Computed values

TaNi2B2 [I4/mmm]
functional: DFT (r2SCAN)
D_calc: 11.10 g/cm^3
average nearest-neighbor distance ⟨d_NN⟩: 2.044 Å
lattice constant a: 3.315 Å
cell parameter along the c axis: 8.711 Å
average distance from the Ta site to its 16 nearest neighbors: 2.620 Å

As3 Mg2 Ni4 P1 [Amm2]
functional: PET-OMat-S (machine-learned potential)
atomic volume: 15.3 A^3/atom

magnesium germanium nitride [R-3m], -0.5% uniaxial strain parallel to [11-20]
functional: PBEsol+D3
strain energy per atom: 0.302 meV per atom
uniaxial stress σ (positive in tension): -2.076 GPa

Ca1 Pt1 Zn2 [P4/mmm]
functional: optPBE-vdW
remark: without LO-TO splitting
highest Γ-point phonon frequency: 240 cm-1

tialite (aluminum titanate), -1% uniaxial strain parallel to [001]
functional: rigid-ion Morse (force field)
remark: doubtful: it relaxed to a cell whose proportions differ from the given one's by over 8%
strain energy per atom: 0.549 meV per atom
uniaxial stress σ (positive in tension): -1.778 GPa

As1 Ga2 In1 N2 [Imm2], +1.5% (001) biaxial strain
functional: DFT (LDA)
average DOS within approximately ±0.2 eV of the Fermi level: 0.118 states/eV per atom
strain energy per atom: 3.000 meV per atom
average in-plane stress (tensile positive): 1.994 GPa

Co1 Pt1 [R-3m]
functional: DFT (r2SCAN)
E_f: -0.03 eV per atom
measured: Co1 Pt1 (P4/mmm): formation enthalpy = -26.8 kJ/mol (ordered)

SnSi3 [Pmmn], -1.5% biaxial strain in the (010) plane
functional: evGW0@r2SCAN
theoretical energy gap: 0.75 eV

SrAl2S4 [I422], on the lattice of BaAl2S4
functional: HISS
theoretical energy gap: 5.24 eV

Nb2 S2 Se4 Ta1 [P3m1]
functional: optB88-vdW
average DOS within approximately ±0.2 eV of the Fermi level: 0.630 states/eV per atom

α-zirconium monosilicide [Pnma]
functional: DFT (r2SCAN)
electron-phonon coupling constant λ: 0.152
electron mean free path λ (300 K): 16.55 nm

C4 Si3 Ti1 [R3m]
functional: RPA@r2SCAN
E_f: -0.21 eV per atom

Hg1 Mg2 S1 Se2 [P3m1]
functional: r2SCAN+SOC
E_f: -1.10 eV per atom

Al4 As1 In1 P4 [R3m], -1% uniaxial strain parallel to [1-100]
functional: DFT-PBEsol
atomic volume: 21.7 A^3/atom

Ga2 In2 S3 Se1 [Cm]
functional: HSE06+D3(BJ)
electron effective mass: 0.21 m_0

In1 Rh1 [P63/mmc]
functional: rSCAN
atomic volume: 19.1 A^3/atom
measured: In1 Rh1 (Pm-3m): volume = 16.32 Å³/atom (diffraction)